Computed values

1. PdNiGaAs (Pmn21), Pt substituting for Pd, 1 in 8: DFT-r2SCAN energy of substitution -0.2 eV
2. (112̄0)-oriented Ca₂N surface (R3̄m), 5.4 Å slab: DFT-PBE mean NN distance 2.249 Å, slab thickness between the outermost nuclei 3.524 Å, smallest interatomic separation 2.192 Å
3. TiSn₃S₄Se₄ (Cm), P_S center (site 2 of 3), x_P = 12.5%: DFT-r2SCAN calculated largest spacing between adjacent energy levels near the Fermi level 0.245 eV, calculated HOMO-LUMO gap 0.000 eV
4. Al₃As₂Sb (Imm2): DFT-PBE cell length a 4.168 Å, b 12.50 Å, unit-cell edge length c 5.893 Å, crystal density 3.812 g/cm³, mean NN distance 2.515 Å, Al–neighbour distance averaged over the 4 closest atoms 2.555 Å
5. (112̄0)-oriented ZnSiCS surface (R3m), 8.2 Å slab: DFT-PBEsol mean NN distance 1.971 Å, slab thickness between the outermost nuclei 7.688 Å, smallest interatomic separation 1.760 Å
6. ordered SnSi₀.₅Ge₁.₅N₄ (Pm): PET-MAD-S 1.6 (machine-learned potential) longitudinal wave velocity of the polycrystalline aggregate 6.293 km/s, transverse elastic wave velocity in the polycrystal 3.410 km/s, Debye characteristic temperature from elastic data 479.6 K
7. VNbSe4 (Cmmm): DFT-PBEsol electronic density of states near the Fermi level (within about 0.2 eV) 0.723 states/eV per atom, degree of spin polarisation around EF 16.24 %, maximum site-projected spin moment 0.404 μB
8. In2Al5 (C2/m), (100) surface, 13.4 Å film: DFT (LDA) mean NN distance 2.791 Å, slab thickness between the outermost nuclei 12.69 Å, smallest interatomic separation 2.671 Å
9. MoSi₃C₄ (P3m1): WC electronic density of states near the Fermi level (within about 0.2 eV) 0.173 states/eV per atom
10. In2Ga2SSe3 (Cm), sheet, 1 layer: PBE+D3 (remark: doubtful) electron affinity (EA) 4.5 eV
11. PtS2 (P-3m1), sheet, 1 layer: r2SCAN+rVV10 calculated VBM–CBM gap 2.0 eV; vs expt.: PtS2 (1T layered, P-3m1): band gap = 1.03 eV (few layers, film, 3.8 nm, 77 K, STS)
12. (010)-oriented IrTe₂ surface (C2/m), 4.0 Å slab: DFT-PBE (remark: doubtful: it includes the strain energy of another functional's geometry) surface energy per unit area 0.8 J/m2
13. Na₃PaF₈ (I4/mmm): DFT-PBEsol cell length a 5.453 Å, unit-cell edge length c 10.87 Å; vs expt.: a = 5.487, c = 10.89 Å (tetragonal)
14. (010)-oriented PbCd₄S₅ surface (C2/m), 3.9 Å slab: DFT-PBEsol ionisation energy 5.5 eV
15. (100)-oriented ordered AgIn₀.₅Ga₀.₅Se₂ surface (I4̄), 9.0 Å slab: PBE+D3 (remark: doubtful: it includes the strain energy of another functional's geometry) surface energy per unit area 0.8 J/m2
16. rhombohedral Al₄C₃, V_C (q = 0) center (6-fold site), 49-atom supercell, C-rich conditions: optB88-vdW (remark: doubtful: it includes the strain energy of another functional's geometry) formation energy E_f 3.3 eV